Calculated properties

Experiment gives unstrained InP (F-43m) a density of 4.8 g/cm³ (given as specific gravity). Experiment gives unstrained InP (cubic, F-43m) a = 5.87 Å (single crystal). According to DFT (PBEsol), InP (+0.75% equibiaxial strain in (111)) has an a-axis lattice constant of 5.894 angstrom, a D_calc of 4.729 g/cm^3, a mean NN distance of 2.546 angstrom, a shortest In–X distance (X in the first shell) of 2.546 angstrom, a longest In–neighbour distance in the first coordination sphere of 2.555 angstrom and a strain component in the direction normal to (111) of -0.450 %.
Experiment gives Ni3Si (Pm-3m) a Young's modulus of 139.3 GPa. At the PET-OMAD-S (machine-learned potential) level, Ni3Si in Pm-3m shows a modulus of rigidity (Hill average) of 108.6 GPa, an E_Hill of 282.9 GPa, an elastic tensor component C11 of 347.2 GPa, an elastic tensor component C12 of 184.9 GPa, an elastic tensor component C44 of 132.0 GPa and a νH of 0.303.
Experiment gives BP (F-43m) a smallest direct gap of 4.25 eV (film, photo- and electroreflectance). According to HSE06@PBE, cubic BP has a theoretical smallest valence-to-conduction band gap at the same k-point of 4.325 eV.
According to DFT (LDA), ZrTaC2 in P-6m2, no. 187 has an electronic density of states near the Fermi level (within about 0.2 eV) of 0.689 states/eV per atom and a Fermi-surface average of vF of 3.224 10⁵ m/s.
According to DFT (PBEsol), AlLaGe in I41md, no. 109 (+1.2% equibiaxial strain in (001)) has a total energy per atom referenced to zero strain of 2.774 meV per atom and an average in-plane stress (tensile positive) of 1.537 GPa.
At the DFT (PBEsol) level, Sn2CuAg in P-3m1, no. 164 shows a formation energy of -0.04 eV/atom.
According to GFN1-xTB (tight binding), B2NP in Cm, no. 8 (ε_[010] = +1.5%, uniaxial) has a total energy per atom referenced to zero strain of 3.276 meV per atom and a longitudinal stress in uniaxial tension (+) or compression (−) of 7.341 GPa.
When HgS (cinnabar, P3121) is measured, the longitudinal speed of sound is 2.4 km/s and the transverse speed of sound is 1.27 km/s. When HgS (phase not stated) is measured, the Debye temperature is 152 K (calorimetric, extrapolated to 0 K). According to PET-OMAD-S (machine-learned potential), beta-HgS in F-43m, no. 216 has a νH of 0.388, a longitudinal acoustic velocity (polycrystalline average) of 3.183 km s⁻¹, an isotropic aggregate VS of 1.362 km s⁻¹ and a Debye temperature (elastic) of 156.0 K.
At the DFT (PBEsol) level, YP in Fm-3m, no. 225 (remark: doubtful) shows an electron-phonon resistivity at 300 K of 18.9 μΩ·cm.
According to PET-OMAD-S (machine-learned potential), PtAgW2 in Pmm2, no. 25 has a modulus of rigidity (Hill average) of 97.50 GPa, an E_Hill of 260.0 GPa, a νH of 0.333, a longitudinal acoustic velocity (polycrystalline average) of 4.647 km s⁻¹, an isotropic aggregate VS of 2.324 km s⁻¹ and a Debye temperature (elastic) of 311.8 K.
At the MACE-MPA-0 (machine-learned potential) level, Ir2B in Fm-3m, no. 225 shows an average volume per atom of 12.4 Å3/atom.
According to DFT (PBE), antifluorite Rb2S in Fm-3m (-0.8% biaxial strain in the (001) plane) has an effective mass of electrons of 0.34 m₀.